Ru2GeSi [Fm-3m, No. 225], (110) slab, 8.4 Å thick
functional: HSEsol
calculated band gap: 0.00 eV
measured: bulk RuSi0.5Ge0.5 (alloy, P213): band gap = 0.2 eV (electrical transport)

KAcSeTe [R3m, No. 160], (11-20) slab, 7.0 Å thick
functional: GGA-PBEsol
calculated band gap: 1.47 eV

GdCoPb2Si [Fmm2, No. 42]
functional: GGA-PBEsol
calculated band gap: 0.00 eV

HfSbTe [Immm, No. 71], (100) slab, 7.7 Å thick
functional: HSE06 hybrid DFT
calculated band gap: 0.00 eV

InSb2Te3Se [Pm, No. 6]
functional: MS1
calculated band gap: 0.00 eV

Cs2TlCl5 [I4mm, No. 107]
functional: HSE06 hybrid DFT
calculated band gap: 3.60 eV

Nb3Ru [Cmcm, No. 63], (001) slab, 9.0 Å thick
functional: MS-B86bl
calculated band gap: 0.00 eV

PdGeS3 [Cmc21, No. 36], two-dimensional crystal, layer number N = 1
functional: GLLB-SC
calculated band gap: 1.63 eV

Bi2Sb4Se3Te6 [Cm, No. 8], two-dimensional crystal, 2-layer slab
functional: HSE06+D3(BJ)
calculated band gap: 0.80 eV

Sc2GaF9 [P-3m1]
functional: HSE06 hybrid DFT
calculated band gap: 9.05 eV

In3AlAs4 [Amm2, No. 38]
functional: B3PW91
calculated band gap: 1.17 eV

Al4AsPSb2 [C2, No. 5]
functional: HSE06 hybrid DFT
calculated band gap: 1.77 eV